Computed values

Q: What does r²SCAN give for Ti2Ga [P63/mmc, hexagonal]?
A: The volume is 16.1 Å³/atom.
In experiments on it, the volume is 16.15 Å³/atom (diffraction).

Q: What does the study of a defect in HSE06 (with r2SCAN+rVV10's lattice and size correction) give for B(C) in CdC2O2N2H6I2 [P-1, triclinic]?
A: The defect's donor level by HSE06, below the conduction-band bottom is 2.59 eV, the defect's acceptor level by HSE06, above the valence-band top is 1.46 eV and the defect's deepest level by HSE06, from the nearer band edge is 1.46 eV.

Q: What does r²SCAN give for Ca2IrO4 [P-62m, hexagonal]?
A: The volume is 12.0 Å³/atom.
When Ca2IrO4 (P-62m) is measured, the volume is 11.70 Å³/atom (diffraction).

Task: estimate the r²SCAN result for K2HgO2 [I4/mmm, tetragonal].
Answer: density 4.87 g/cm³, energy above competing phases -224 meV/atom and cohesive energy 2.77 eV/atom

Task: estimate the r2SCAN+rVV10 result for Cs8Cu16V7MoSe32 [P1, triclinic].
Answer: volume 25.9 Å³/atom

Task: estimate the r2SCANh result for Y3NTe3 [P21/c, monoclinic].
Answer: computed least direct gap 2.01 eV, computed band gap with spin-orbit coupling 1.81 eV, density 5.53 g/cm³ and energy above competing phases 3 meV/atom

Q: What does r²SCAN give for Tl2GeS3 [P-1, triclinic]?
A: The electronic permittivity by r2SCAN is 6.29.

Q: What does r2SCAN+rVV10 give for Mg2ZnSeS2 [Cmc21]?
A: The formation energy is -1.35 eV/atom.

Q: What does r²SCAN give for Cu33Ag7 [P1, triclinic]?
A: The volume is 12.5 Å³/atom.

Q: What does r2SCAN+rVV10 give for a Rb2SbBr5(1 0 0) slab [Pnma, orthorhombic]?
A: The surface energy is 0.18 J/m2.

Q: What does r²SCAN give for La4AsTe3 [Cmmm, orthorhombic]?
A: The bulk modulus is 59 GPa.

Q: What does r²SCAN give for Bi3ScO6 [R-3, rhombohedral]?
A: The bulk modulus is 70 GPa.